Simulation summary

Measurements on Ti2O3 (R-3c) find a = 5.158, c = 13.611 Å (corundum, 296 K) and a density of 4.486 g/cm³ (corundum type). DFT-PBE gives corundum-type titanium(III) oxide a lattice parameter a of 5.103 angstrom, a unit-cell edge length c of 14.02 angstrom, a density of 4.530 g/cm^3, a mean nearest-neighbour distance of 2.022 angstrom, a minimum first-shell coordination distance d_min of O of 2.022 angstrom and a d_max from O to its first coordination shell of 2.079 angstrom.
DFT (LDA) gives TiTaWMo in Cmm2 a lattice parameter a of 3.167 angstrom, a b lattice parameter of 4.519 angstrom, a unit-cell edge length c of 8.761 angstrom, a density of 13.47 g/cm^3, a mean nearest-neighbour distance of 2.675 angstrom and a minimum first-shell coordination distance d_min of Ta of 2.728 angstrom.
DFT-PBE predicts that IrCoSi2 in P21 has a lattice parameter a of 4.599 angstrom, a b lattice parameter of 4.633 angstrom, a unit-cell edge length c of 4.625 angstrom, a density of 10.36 g/cm^3, a mean nearest-neighbour distance of 2.373 angstrom and a ∠(a, c) of the conventional cell of 90.09 deg.
DFT-PBEsol predicts that LiInCl4 in R-3m has a lattice parameter a of 4.910 angstrom, a unit-cell edge length c of 19.08 angstrom, a density of 3.296 g/cm^3, a mean nearest-neighbour distance of 2.473 angstrom, a minimum first-shell coordination distance d_min of Cl of 2.373 angstrom and a d_max from Cl to its first coordination shell of 2.573 angstrom.
DFT-PBE predicts that GeWO5 in I4mm (external pressure of 8 GPa) has a lattice parameter a of 5.064 angstrom, a unit-cell edge length c of 8.522 angstrom, a density of 5.114 g/cm^3 and a mean nearest-neighbour distance of 1.789 angstrom.
Experimentally, Th2BiN2 (I4/mmm) at ambient pressure has a = 4.075, c = 13.62 Å (X-ray diffraction). Experimentally, Th2BiN2 (U2N2Sb type, body-centered tetragonal, I4/mmm) at ambient pressure has a density of 10.3 g/cm³ (X-ray density). DFT-r2SCAN gives Th2BiN2 in I4/mmm (at 4 GPa) a lattice parameter a of 4.025 angstrom, a unit-cell edge length c of 13.75 angstrom, a density of 10.45 g/cm^3, a mean nearest-neighbour distance of 2.585 angstrom, a minimum first-shell coordination distance d_min of Bi of 3.650 angstrom and a d_max from Bi to its first coordination shell of 4.025 angstrom.
DFT-r2SCAN predicts that Hf2Zr2NbC3N2 in Imm2 has a lattice parameter a of 3.257 angstrom, a b lattice parameter of 4.570 angstrom, a unit-cell edge length c of 16.22 angstrom, a density of 9.577 g/cm^3, a mean nearest-neighbour distance of 2.276 angstrom and a minimum first-shell coordination distance d_min of N of 2.283 angstrom.
DFT-PBEsol predicts that B2PN in P-4m2 (-0.8% biaxial strain in the (001) plane) has a lattice parameter a of 2.863 angstrom, a unit-cell edge length c of 4.150 angstrom, a density of 3.252 g/cm^3, a mean nearest-neighbour distance of 1.720 angstrom, a minimum first-shell coordination distance d_min of N of 1.665 angstrom and a d_max from N to its first coordination shell of 1.665 angstrom.
PBE+U predicts that TlCrSe2O8 in C2/m has a lattice parameter a of 8.534 angstrom, a b lattice parameter of 5.482 angstrom, a unit-cell edge length c of 8.464 angstrom and a ∠(a, c) of the conventional cell of 94.80 deg.
DFT-PBEsol predicts that CoNiAl2 in P4/mmm (external pressure of 6 GPa) has a lattice parameter a of 2.794 angstrom, a unit-cell edge length c of 5.712 angstrom, a density of 6.389 g/cm^3, a mean nearest-neighbour distance of 2.432 angstrom, a minimum first-shell coordination distance d_min of Ni of 2.450 angstrom and a d_max from Ni to its first coordination shell of 2.450 angstrom.
DFT-PBE predicts that Si2GeSn in P3m1 (uniaxial strain ∥ [11-20]: +0.75%) has a lattice parameter a of 4.118 angstrom, a unit-cell edge length c of 6.794 angstrom, a density of 4.099 g/cm^3, a mean nearest-neighbour distance of 2.488 angstrom, a minimum first-shell coordination distance d_min of Sn of 2.566 angstrom and a d_max from Sn to its first coordination shell of 2.629 angstrom.
DFT-PBE gives a 2D sheet of GeBiSbTe4 a lattice parameter a of 4.308 angstrom, a mean nearest-neighbour distance of 3.010 angstrom and a thickness excluding van der Waals radii of 11.26 angstrom.
DFT-PBE predicts that Sm2Co2Ge in Fdd2 has a lattice parameter a of 9.699 angstrom, a b lattice parameter of 14.76 angstrom and a unit-cell edge length c of 5.349 angstrom.
PBE+U gives Gd4EuGeSi2 in I4/mcm a lattice parameter a of 7.725 angstrom and a unit-cell edge length c of 13.97 angstrom.
DFT-PBE gives Ca2MgPbGe2 in P-4m2 (P-4m2 order with 33% unlike pairs) a lattice parameter a of 5.050 angstrom, a unit-cell edge length c of 6.809 angstrom, a density of 4.370 g/cm^3 and a mean nearest-neighbour distance of 3.034 angstrom.
r2SCAN+D3(BJ) gives In4Ga4SSe7 in P3m1 (+0.75% (0001) biaxial strain) a lattice parameter a of 3.889 angstrom, a unit-cell edge length c of 32.81 angstrom, a density of 5.112 g/cm^3, a mean nearest-neighbour distance of 2.536 angstrom, a minimum first-shell coordination distance d_min of Se of 2.497 angstrom and a d_max from Se to its first coordination shell of 2.615 angstrom.
DFT-PBEsol gives Mg2CdZnO4 in P3m1 a lattice parameter a of 3.323 angstrom, a unit-cell edge length c of 10.75 angstrom, a density of 4.690 g/cm^3, a mean nearest-neighbour distance of 1.992 angstrom, a minimum first-shell coordination distance d_min of O of 1.956 angstrom and a d_max from O to its first coordination shell of 2.204 angstrom.
DFT-PBE predicts that W2MoO9 in Cmmm (uniaxial strain ∥ [001]: +3%) has a lattice parameter a of 5.404 angstrom, a b lattice parameter of 16.21 angstrom, a unit-cell edge length c of 3.943 angstrom, a density of 5.844 g/cm^3, a mean nearest-neighbour distance of 1.924 angstrom and a minimum first-shell coordination distance d_min of O of 1.904 angstrom.
DFT-r2SCAN predicts that In3Cu5O4 in Cm (external pressure of 2.5 GPa) has a lattice parameter a of 5.861 angstrom, a b lattice parameter of 6.118 angstrom, a unit-cell edge length c of 10.26 angstrom, a density of 6.556 g/cm^3, a mean nearest-neighbour distance of 1.913 angstrom and a minimum first-shell coordination distance d_min of Cu of 1.783 angstrom.
Measurements on In2O3 (Pbcn) find a = 7.929, b = 5.482, c = 5.59 Å (powder, on the paper's own axes). Measurements on In2O3 (phase not stated) find a density of 7.179 g/cm³ (cubic). DFT-PBE gives Rh2O3(II)-type indium oxide a lattice parameter a of 8.081 angstrom, a b lattice parameter of 5.589 angstrom, a unit-cell edge length c of 5.681 angstrom, a density of 7.187 g/cm^3, a mean nearest-neighbour distance of 2.169 angstrom and a smallest separation between any indium atom and another atom of 2.163 angstrom.
DFT-PBEsol predicts that Cd3HgTe4 in P3m1 has a lattice parameter a of 4.591 angstrom, a unit-cell edge length c of 30.10 angstrom, a density of 6.336 g/cm^3, a mean nearest-neighbour distance of 2.814 angstrom, a minimum first-shell coordination distance d_min of Te of 2.812 angstrom and a d_max from Te to its first coordination shell of 2.825 angstrom.
DFT-PBE predicts that LuGaSn in Imma has a lattice parameter a of 5.267 angstrom, a b lattice parameter of 6.693 angstrom, a unit-cell edge length c of 7.933 angstrom, a density of 8.632 g/cm^3 and a mean nearest-neighbour distance of 2.889 angstrom.
Measurements on TiFeH2 (phase not stated) find a density of 5.47 g/cm³. DFT-PBEsol predicts that TiFeH2 in Cmmm (remark: doubtful) has a lattice parameter a of 6.042 angstrom, a b lattice parameter of 6.920 angstrom, a unit-cell edge length c of 2.758 angstrom, a density of 6.092 g/cm^3 and a mean nearest-neighbour distance of 1.819 angstrom.
When unstrained FeTe (P4/nmm) is measured, the density is 6.8 g/cm³. rev-vdW-DF2 predicts that iron telluride in Cmme (-2.4% (001) biaxial strain) has a lattice parameter a of 5.061 angstrom, a b lattice parameter of 5.235 angstrom, a unit-cell edge length c of 6.409 angstrom, a density of 7.177 g/cm^3, a mean nearest-neighbour distance of 2.529 angstrom and a minimum first-shell coordination distance d_min of Te of 2.529 angstrom.
DFT-PBE predicts that FeCo2Ni in Cmmm (-1.5% biaxial strain in the (001) plane) has a lattice parameter a of 4.920 angstrom, a b lattice parameter of 7.029 angstrom, a unit-cell edge length c of 2.523 angstrom, a density of 8.848 g/cm^3, a mean nearest-neighbour distance of 2.460 angstrom and a minimum first-shell coordination distance d_min of Fe of 2.460 angstrom.
DFT-PBE gives Ca3Co2Ge3 in Cmcm a lattice parameter a of 4.211 angstrom, a b lattice parameter of 10.91 angstrom and a unit-cell edge length c of 13.95 angstrom.
DFT-PBEsol predicts that Li4ScNbN4 in P2/m has a lattice parameter a of 5.387 angstrom, a b lattice parameter of 3.169 angstrom, a unit-cell edge length c of 5.496 angstrom, a density of 3.924 g/cm^3, a mean nearest-neighbour distance of 2.027 angstrom and a ∠(a, c) of the conventional cell of 90.25 deg.
In the lab, Rb2S (antifluorite, Fm-3m) at ambient pressure shows a = 7.65 Å. In the lab, Rb2S (cubic, Fm-3m) at ambient pressure shows a density of 2.91 g/cm³ (298 K). DFT-PBEsol gives antifluorite Rb2S in Fm-3m (at 1 GPa) a lattice parameter a of 7.550 angstrom, a density of 3.133 g/cm^3, a mean nearest-neighbour distance of 3.269 angstrom, a minimum first-shell coordination distance d_min of S of 3.269 angstrom, a d_max from S to its first coordination shell of 3.269 angstrom and a relative volume change of -4.939 %.
rev-vdW-DF2 predicts that WMoSe2Te2 in P3m1 (uniaxial strain ∥ [11-20]: +1.5%) has a lattice parameter a of 3.423 angstrom, a unit-cell edge length c of 13.55 angstrom, a density of 8.294 g/cm^3, a mean nearest-neighbour distance of 2.610 angstrom, a minimum first-shell coordination distance d_min of W of 2.559 angstrom and a d_max from W to its first coordination shell of 2.732 angstrom.
DFT-PBEsol gives MnPtNi2 in Pmm2 a lattice parameter a of 2.699 angstrom, a b lattice parameter of 4.170 angstrom, a unit-cell edge length c of 4.369 angstrom, a density of 12.40 g/cm^3, a mean nearest-neighbour distance of 2.525 angstrom and a minimum first-shell coordination distance d_min of Mn of 2.513 angstrom.
PBE+U predicts that Gd2FeGa7 in P4mm has a lattice parameter a of 4.179 angstrom and a unit-cell edge length c of 10.97 angstrom.
PBE+U predicts that NaLi3V4O12 in C2 has a lattice parameter a of 11.37 angstrom, a b lattice parameter of 11.89 angstrom, a unit-cell edge length c of 5.821 angstrom and a ∠(a, c) of the conventional cell of 120.6 deg.